{"compound": "Nb2Pd3S8", "space_group": "Pbam", "system": "(001) biaxial strain, ε = -1.5%", "method": "r2SCANh", "calculated band gap [eV]": 1.3}
{"compound": "pyrite-type P2Si", "space_group": "Pa-3", "method": "rSCAN", "formation enthalpy [eV/atom]": -0.1}
{"compound": "NaLiGe2", "space_group": "C2/c", "method": "DFT-LDA", "remark": "doubtful: it includes the strain energy of another functional's geometry", "formation enthalpy [eV/atom]": 0.1}
{"compound": "GaSbO4", "space_group": "P3121", "method": "SevenNet-l3i5 (machine-learned potential)", "formation enthalpy [eV/atom]": -1.4}
{"compound": "Pd2GeIn", "space_group": "C222", "system": "at 5 GPa", "method": "r²SCAN", "volume [Å³/atom]": 17}
{"compound": "CsTlTiCl6", "space_group": "P3m1", "method": "GGA-PBEsol", "remark": "without LO-TO splitting", "highest Γ-point phonon frequency [1/cm]": 329}
{"compound": "HfSnS4", "space_group": "P-3m1", "method": "GW (G₀W₀@LDA)", "calculated band gap [eV]": 1.9}
{"compound": "Si2Zr", "space_group": "I4/mmm", "method": "PET-OMAD-S (machine-learned potential)", "remark": "without LO-TO splitting", "highest Γ-point phonon frequency [1/cm]": 292}
{"compound": "LuO7ScSi2", "space_group": "C2", "system": "(010) biaxial strain, ε = -1.6%", "method": "MACE-MPA-0 (machine-learned potential)", "E(ε) − E(0) [meV/atom]": 5.168, "average in-plane stress (tensile positive) [GPa]": -4.228}
{"compound": "HfO8TiV2", "space_group": "Pm", "system": "under 8 GPa", "method": "HSE", "maximum local spin moment [μ_B]": 1.021}
{"compound": "F2H2LiLu", "space_group": "R3m", "system": "under 8 GPa", "method": "DFT-LDA", "calculated band gap [eV]": 3.2}
{"compound": "B2 CoFe", "space_group": "Pm-3m", "observed": "saturation moment per atom = 2.35 μB (CuZn type, 0 K, ordered state)", "method": "DFT-LDA", "total magnetic moment per atom [μB/atom]": 2.1}
{"compound": "AgCuGa2Se4", "space_group": "I-4", "system": "at 6 GPa", "method": "GGA-PBEsol", "ΔV/V [%]": -7.208}
{"compound": "wurtzite AlSb", "observed": "AlSb (F-43m): electron mass = 0.39 m_e (300 K)", "method": "GGA-PBEsol", "conduction-band effective mass [m0]": 0.15}
{"compound": "argutite (GeO2)", "observed": "a = 4.395, c = 2.86 Å (X-ray diffraction), density = 6.239 g/cm³ (tetragonal, 298 K)", "method": "GGA-PBE", "lattice constant a [angstrom]": 4.486, "unit-cell edge length c [angstrom]": 2.908, "ρ_calc [g/cm^3]": 5.937, "nearest-neighbor distance averaged over all atoms [angstrom]": 1.901, "shortest interatomic distance involving Ge [angstrom]": 1.901}
{"compound": "CdV2Se4", "space_group": "Fd-3m", "method": "MACE-MPA-0 (machine-learned potential)", "min. optical phonon freq. at Γ (imag. as negative) [1/cm]": -34.79}
{"compound": "L12 Co3Nb", "method": "PET-OMat-S (machine-learned potential)", "polycrystalline longitudinal sound velocity [km/s]": 6.107, "vt (polycrystal) [km/s]": 3.433, "elastic Debye temperature θD [K]": 495.3}
{"compound": "TiWCN", "space_group": "P3", "system": "at 2.5 GPa", "method": "GGA-PBE", "N(E) within ~0.4 eV of EF [states/eV per atom]": 0.353}
{"compound": "BiFe2O6Ti", "space_group": "R3", "system": "(11-20) biaxial strain, ε = -3%", "method": "GGA-PBEsol", "volume [Å³/atom]": 11}
{"compound": "In", "space_group": "R-3m", "observed": "In (I4/mmm): volume = 26.14 Å³/atom (diffraction)", "method": "r²SCAN", "volume [Å³/atom]": 26}
{"compound": "CGe3Si4", "space_group": "Pm", "system": "+3.6% strain along [001], no Poisson relaxation", "method": "GFN1-xTB (tight binding)", "calculated band gap [eV]": 0.0}
{"compound": "AlO3V", "space_group": "Pm-3m", "method": "r2SCAN+rVV10", "formation enthalpy [eV/atom]": -2.3}
{"compound": "KLaO6Sn2", "space_group": "P4/mmm", "method": "GGA-PBEsol", "formation enthalpy [eV/atom]": -2.2}
{"compound": "CNTaZr", "space_group": "P4/mmm", "method": "PET-OMat-S (machine-learned potential)", "remark": "without LO-TO splitting", "highest Γ-point phonon frequency [1/cm]": 580}